* LuInSe2 [#160], -0.5% isotropic strain within the (0001) plane: DFT-PBEsol lowest zone-center optical phonon frequency (negative if imaginary) 45.91 cm⁻¹
* Ba4AsTe2I [#139], fixed Ba4SbTe2I cell: MS-PBEl calculated lowest direct band-gap energy E_dir 1.308 eV
* Pd4Al3 [#71]: DFT-HSE06 electronic DOS in a window of about ±0.4 eV centered on the Fermi energy 0.293 states/eV per atom
* chalcopyrite Ga0.5Al0.5As [#122]: DFT-r2SCAN (remark: doubtful) lattice thermal conductivity parallel to c (300 K) 39.32 W m-1 K-1 [measured: Ga0.5Al0.5As (alloy, F-43m): thermal conductivity 11 W/(m K) (alloy)]
* wurtzite MgSe, -1.5% isotropic strain within the (10-10) plane: DFT-r2SCAN lowest zone-center optical phonon frequency (negative if imaginary) 58.57 cm⁻¹
* Hf3TiZr4N2 [#69]: DFT-r2SCAN mean bond length at the Ti site for 2-fold coordination 2.092 angstrom
* SrAgI6 [#2]: PET-OMAD-S (machine-learned potential) incompressibility 9 GPa
* ZnCd2S3 [#36]: DFT-PBEsol largest normal-mode wavenumber at the simulation cell's Brillouin-zone center 315.3 cm⁻¹
* CoW [#221]: WC (remark: not the ground state) electronic DOS in a window of about ±0.2 eV centered on the Fermi energy 1.817 states/eV per atom, spin polarisation near the Fermi level -38.33 %, maximum local spin moment 1.345 μB
* Cu4Zn2Si2Se5S3 [#1]: PET-OMAD-S (machine-learned potential) incompressibility 75 GPa
* rocksalt PbS: DFT-HSE06 calculated band gap 1.0 eV [measured: band gap 0.4 eV (298 K)]
* ordered Si0.5Sn0.5 [#51], at p = 2 GPa: DFT (LDA) V/N 25 Å³/atom
* PInO3 [#36]: r2SCAN+D3(BJ)-ATM largest normal-mode wavenumber at the simulation cell's Brillouin-zone center 1065 cm⁻¹
* ScHf2Rh3 [#123]: PET-OMAD-S (machine-learned potential) (remark: doubtful: it relaxed to a cell whose proportions differ from the given one's by over 8%) V/N 17 Å³/atom
* Pb [Fm-3m]: BEEF-vdW V/N 33 Å³/atom [measured: volume 30.32 Å³/atom (diffraction)]
* Ag3TaS3Te [#160]: DFT-HSE06 calculated lowest direct band-gap energy E_dir 2.998 eV
* Ti5Mo3 [#229]: DFT-r2SCAN electronic DOS in a window of about ±0.2 eV centered on the Fermi energy 1.538 states/eV per atom
* Zn6S5Se [#25]: DFT-HSE06 calculated lowest direct band-gap energy E_dir 2.906 eV
* B2PSb [#160], at p = 8 GPa: DFT-HSE06 calculated lowest direct band-gap energy E_dir 2.509 eV
* Li2CdGeSe2Te2 [#42]: HSE12s electron effective mass m* 0.27 m0
* ScAgSSe [R3m]: SevenNet-l3i5 (machine-learned potential) V/N 23 Å³/atom
* NaCsTa2S4 [#164]: PET-MAD-S 1.6 (machine-learned potential) ΔHf -1.3 eV/atom
* VWSi2C4 [#156]: DFT-PBEsol ΔHf 0.1 eV/atom
* Rb2TeO2F4 [#87], uniaxially strained by -2.4% along [001]: SevenNet-l3i5 (machine-learned potential) V/N 21 Å³/atom